First-principles data

| Formula | Space group | System | Method | Atomic volume [Å³ per atom] | measured |
|---|---|---|---|---|---|
| hexagonal Li3P | - | at 12 GPa | PBEsol | 12.0 | Li3P (P63/mmc) at ambient pressure: volume = 14.63 Å³/atom (167 K, diffraction) |
| K3Ta2BiO9 | P-3m1 | +0.75% biaxial strain in the (0001) plane | MACE-MPA-0 (machine-learned potential) | 14.0 | - |
| Li4Cl3Br | Pm-3m | - | r2SCAN | 17.7 | - |
| Zr8Se3S | Imm2 | - | r2SCAN | 21.6 | - |
| MgCd2HgSe4 | I-42m | -1.2% biaxial strain in the (001) plane | LDA | 27.1 | - |
| BaAlSiF | P4/nmm | - | r2SCAN+D3(BJ)-ATM+SOC | 21.5 | - |
| MgNi2Zn3 | P6/mmm | - | PBEsol | 14.0 | - |
| CuAl6 | C2/m | - | r2SCAN | 15.2 | - |
| In3Ga2P2Sb3 | C2 | -0.8% biaxial strain in the (010) plane | r2SCAN | 28.3 | - |
| ZnHgO2 | C2/c | -4.5% biaxial strain in the (001) plane | CHGNet 0.3.0 (machine-learned potential) | 13.5 | - |
| SrCuTeF | P4/nmm | - | PBEsol | 20.0 | - |
| Ba2CaB2Se4S2 | P-1 | - | PBEsol | 25.3 | - |
| Tl2BaSn2Te4 | C2/m | - | r2SCAN | 37.1 | - |
| Na2CuAs | Cmcm | -2% uniaxial strain along [001] | r2SCANh | 20.5 | - |
| CaZrPt2Sn | I-4m2 | - | r2SCAN+SOC | 22.0 | - |
| CsRbK2S2 | P4mm | - | r2SCAN | 35.0 | - |
| Ti2TaMo3 | P2/m | - | SevenNet-0 (machine-learned potential) | 16.4 | - |
| MgGa3 | Pm-3m | - | SCAN | 17.6 | - |
| PtLiZn | I4mm | - | PET-OMat-S (machine-learned potential) | 13.9 | - |
| Zn6S5Se | R3m | - | PBEsol | 19.7 | - |
| CaAg5 | F-43m | - | PBEsol | 19.2 | - |
| Al2Se3 | Cc | +1% biaxial strain in the (001) plane | r2SCAN+rVV10 | 25.2 | unstrained Al2Se3 (Cc): volume = 24.63 Å³/atom (diffraction) |
| Ba3CaTe4 | Cmmm | - | mBEEF | 41.8 | - |
| Al2NP | Pmc21 | at 12 GPa | PBEsol | 13.6 | - |
| Pt3MoSe2Te6 | P3m1 | - | r2SCAN+rVV10 | 24.7 | - |
| Ga2AlAsSe3 | Cm | - | r2SCAN | 24.6 | - |
| CuTlTe2 | I-42d | -1% biaxial strain in the (001) plane | r2SCAN | 31.2 | - |
| Mg2HfTiO6 | R3 | +0.75% uniaxial strain along [0001] | PBEsol | 10.8 | - |
| Cd2HgS2Te | Imm2 | - | r2SCAN | 28.5 | - |
| BaPdAs | P-6m2 | - | HSE06 | 26.2 | - |
| ZrRuFeSn | F-43m | +0.8% uniaxial strain along [110] | MACE-MPA-0 (machine-learned potential) | 16.3 | - |
| Cs2ZnF5 | P4/mmm | - | r2SCAN | 21.3 | - |